Simulation summary

[PET-MAD-S 1.6 (machine-learned potential)] Sc4InN5 (space group C2/m): atomic volume = 11.6 A^3/atom
[DFT (LDA)] trigonal ordered In0.25Ga0.75Te (space group P3m1, #156), -2% (0001) biaxial strain: atomic volume = 29.6 A^3/atom
[PET-OMat-S (machine-learned potential)] trigonal Co3B (space group P-3m1, #164): atomic volume = 9.6 A^3/atom; vs experimental value: Co3B (Pnma): volume = 9.54 Å³/atom (diffraction)
[DFT (LDA)] trigonal AlGaPAs (space group P3m1, #156), -0.5% (0001) biaxial strain: atomic volume = 21.0 A^3/atom
[DFT-PBE] Ni2B (space group I4/mcm), +1% biaxial strain in the (100) plane: atomic volume = 8.9 A^3/atom; vs experimental value: unstrained Ni2B (I4/mcm): volume = 8.82 Å³/atom (diffraction)
[r2SCAN+D3(BJ)] zinc-blende ZnS: atomic volume = 19.2 A^3/atom; vs experimental value: volume = 20.51 Å³/atom (diffraction)
[SevenNet-0 (machine-learned potential)] WC-type MoP: atomic volume = 14.6 A^3/atom; vs experimental value: volume = 14.35 Å³/atom (diffraction)
[PET-OMAD-S (machine-learned potential)] monoclinic TaRbO3 (space group C2/m, #12): atomic volume = 16.5 A^3/atom; vs experimental value: volume = 16.53 Å³/atom (diffraction)